Computed values

BaSrAsI in R3m, No. 160 by r²SCAN -> formation enthalpy -1.8 eV/atom
LiAgSO4 in I-4, No. 82 by r²SCAN -> formation enthalpy -1.5 eV/atom
BaAs2Sb in C2/m, No. 12 by MACE-MPA-0 (machine-learned potential) -> shear modulus (VRH average) 10.68 GPa, VRH-averaged elastic modulus E 28.86 GPa, ν_VRH 0.351, longitudinal acoustic velocity (polycrystalline average) 2.932 km/s, aggregate shear-wave velocity VS 1.404 km/s, ΘD (elastic) 149.1 K
ScInN2 in P4/nmm, No. 129 by LDA -> volume 12 Å³/atom
Rh2ZnAl in P4/mmm by GGA-PBEsol (remark: without LO-TO splitting) -> highest phonon wavenumber at q = 0 (without LO–TO splitting) 347 cm⁻¹
K2Ca2SbAs in P4mm by GGA-PBEsol -> electron effective mass 0.24 m_0
MgGe4Se5 in C2/m, No. 12 by HSE -> formation enthalpy -0.4 eV/atom
GeSnO4 in P2/c, No. 13 by B1WC -> calculated lowest direct bandgap 3.180 eV
Mo4SiCN2 in Pmm2 by rMS-RPBEl -> formation enthalpy 0.0 eV/atom
FrCsAgScCl6 in F-43m by N12-SX -> calculated band gap Eg 4.7 eV
V3Cu4 in P6/mmm, No. 191 by GGA-PBEsol -> DOS within ~0.2 eV of EF 0.676 states/eV per atom, shear modulus (VRH average) 38.43 GPa, VRH-averaged elastic modulus E 106.9 GPa, C11 249.7 GPa, C12 137.6 GPa, C13 96.80 GPa
Sc2Au3Cu in P4mm by r²SCAN -> cell parameter a 3.490 Å, c-axis lattice parameter 8.628 Å, volumetric mass density 11.76 g/cm^3, average nearest-neighbor distance 2.784 Å, average nearest-neighbor distance around Cu (CN = 10) 2.820 Å
HfZrB4 in Pmmm by r²SCAN -> DOS within ~0.2 eV of EF 0.089 states/eV per atom, shear modulus (VRH average) 247.8 GPa, VRH-averaged elastic modulus E 560.0 GPa, ν_VRH 0.130, longitudinal acoustic velocity (polycrystalline average) 8.232 km/s, aggregate shear-wave velocity VS 5.368 km/s [experiment: HfZrB4 (alloy, P6/mmm): Young's modulus = 528.2 GPa (98% dense, micro-indentation)]
Mg2SeBr2 in P-3m1, No. 164 by PET-OMAD-S+D3(BJ) (machine-learned potential) -> formation enthalpy -1.6 eV/atom
Pb5SnTe6 in C2/m by r²SCAN -> formation enthalpy -0.5 eV/atom
In3AlN2SbP in Cm, No. 8 by PET-OMAD-S (machine-learned potential) -> lowest q = 0 optical phonon frequency ν_opt (minus sign if imaginary) 52.73 cm⁻¹